Computed values

tetragonal Al3Zr, Y_Zr, 12.5% Y; r2SCAN; lattice constant a 4.018 Å; lattice constant c 17.30 Å; mean distance from the doped site to its 12 nearest neighbours 2.953 Å; change in volume per atom 1.485 %
Ru2HfSc (space group #123), (110)-oriented surface, 4.6 Å film; PBE; surface energy 2.04 J/m²
sillimanite (Al2SiO5) (space group Pnma); SevenNet-0+D3(BJ) (machine-learned potential); formation energy -3.03 eV per atom [expt.: formation enthalpy = -2590 kJ/mol (298.15 K, solution calorimetry and heat capacities)]
AlInPSb (space group #160), V_In^{0}, 28-atom cell; PBE (remark: doubtful: the moment doesn't fit the electron count, so bands are partly filled on this k-mesh); net spin moment of the cell 1.869 μB; largest spin moment on one atom 0.221 μB
Zn2CdMgS4 (space group #160); PBE; formation energy -0.89 eV per atom
ordered Mg0.25Cd0.75Cu2 (space group #115); MACE-MPA-0 (machine-learned potential); bulk modulus 89 GPa
ordered Zr0.5Ti0.5Si2 (space group #6); PBEsol; density of states within about 0.4 eV of the Fermi level 0.284 states/eV per atom
GaAlCu2O4 (space group #164), Na_Cu, 1 in 8; SevenNet-0 (machine-learned potential); substitution energy -0.88 eV
Sb2S3, free-standing 2D crystal; PBE; ionization potential 5.48 eV
NiCoHfSi2 (space group #119), (100)-oriented surface, 5.5 Å film; r2SCAN (remark: doubtful: the cell's symmetry or starting geometry may have kept it from a lower structure); surface energy 2.57 J/m²
wurtzite AlAs (space group P63mc), (11-20) surface, 6.0 Å film; PBEsol; electron affinity 4.53 eV [expt.: AlAs (F-43m): electron affinity = 3.5 eV (300 K)]
L12 LaSn3 (space group Pm-3m); PET-OMAD-S (machine-learned potential); volume 26.6 Å³ per atom [expt.: volume = 27.17 Å³/atom (diffraction)]
CuNiCo (space group #107); MACE-MPA-0 (machine-learned potential); elastic constant C44 108.9 GPa
Al3Ga3As2P4 (space group #8); GFN1-xTB (tight binding); longitudinal speed of sound in a polycrystal 5.547 km/s; transverse speed of sound in a polycrystal 3.120 km/s; elastic Debye temperature 368.4 K
AlIn2Sb3 (space group #119), (100)-oriented surface, 9.1 Å film; PBEsol; mean distance to the nearest neighbour 2.744 Å; distance between the film's outermost nuclei 7.452 Å; shortest distance between two atoms 2.654 Å
ZnSiS3, sheet; rSCAN (remark: doubtful); work function 6.70 eV
ScN, slab cut parallel to the (110) plane, about 10 Å thick; LDA; calculated smallest direct gap 0.661 eV
MnCaSi (space group #129), Si_Mn^{0}, 24-atom cell, from the pure elements; PBEsol (remark: doubtful: it includes the strain energy of another functional's geometry); formation energy 0.13 eV
Al5ScN6 (space group #12), C_N (site 2 of 2), 1 in 18; PBEsol (remark: doubtful); substitution energy 4.47 eV
Cd3Ir3Th2La (space group #38); PBEsol; formation energy -0.55 eV per atom
PtPdSi2 (space group Pmc21); LDA; volume 14.4 Å³ per atom
galena (PbS), (001)-oriented surface, 11.8 Å film; PBEsol; mean distance to the nearest neighbour 2.728 Å; distance between the film's outermost nuclei 8.748 Å; shortest distance between two atoms 2.720 Å
NaPSe2 (space group #12); r2SCAN; calculated widest gap near the Fermi level 0.723 eV; calculated gap between filled and empty levels 0.723 eV
ordered NiGe0.5Si0.5 (space group #4), (001)-oriented surface, 9.2 Å film; PBEsol; mean distance to the nearest neighbour 2.287 Å; distance between the film's outermost nuclei 8.497 Å; shortest distance between two atoms 2.184 Å
GaBi2SbTe6 (space group #8); r2SCAN; density 6.818 g/cm³; mean distance to the nearest neighbour 2.877 Å; lattice constant a 18.73 Å; lattice constant b 4.346 Å; lattice constant c 8.338 Å; β of the conventional cell 99.25 °
AgTi (space group #129), (100)-oriented surface, 8.5 Å film; LDA; mean distance to the nearest neighbour 2.696 Å; distance between the film's outermost nuclei 7.086 Å; shortest distance between two atoms 2.612 Å
ordered W0.25Mo0.75N (space group #187), C_N (next to 6 Mo), 1 in 16; LDA; lattice constant a 2.828 Å; lattice constant c 11.29 Å; mean distance from the doped site to its 6 nearest neighbours 2.141 Å; change in volume per atom 0.217 %
ordered WGe0.8Si1.2 (space group #1), V_Ge^{0} (site 1 of 4), 30-atom cell, from the pure elements; PET-OMAD-S (machine-learned potential); formation energy 1.25 eV
HgSe (space group #119), H_i^{0}, under -0.75% of biaxial strain in the (001) plane, 32-atom cell, Se-rich; PET-MAD-S 1.6 (machine-learned potential); formation energy 0.58 eV
RuRe (space group #166); PET-OMat-S (machine-learned potential); formation energy 0.06 eV per atom
Zr2CN (space group #123), Hf_Zr (next to 5 C and 1 N), 8.33% Hf; r2SCAN; density of states within about 0.4 eV of the Fermi level 0.235 states/eV per atom
TiTaSi4 (space group F222); PBEsol; volume 14.1 Å³ per atom